Task: estimate the r2SCAN meta-GGA result for baddeleyite-type NbON [P21/c].
Answer: elastic constant (C11) 425 GPa, elastic constant (C12) 178 GPa, elastic constant (C13) 144 GPa, elastic constant (C22) 514 GPa, elastic constant (C23) 169 GPa and elastic constant (C33) 446 GPa

Q: What does r2SCAN meta-GGA give for wurtzite lanthanum nitride [P6_3mc, hexagonal]?
A: The bulk modulus is 89 GPa.
In experiments on LaN (Fm-3m), the bulk modulus is 135.5 GPa (powder, high-pressure XRD).

Task: estimate the r2SCAN meta-GGA result for ZnFeTi [I4mm, tetragonal].
Answer: mean Bader charge (Ti) 1.20 e, mean Bader charge (Fe) -0.66 e and mean Bader charge (Zn) -0.55 e

Task: estimate the r2SCAN meta-GGA result for TlCu(BF4)2 [R-3].
Answer: mean electron effective mass 0.73 electron masses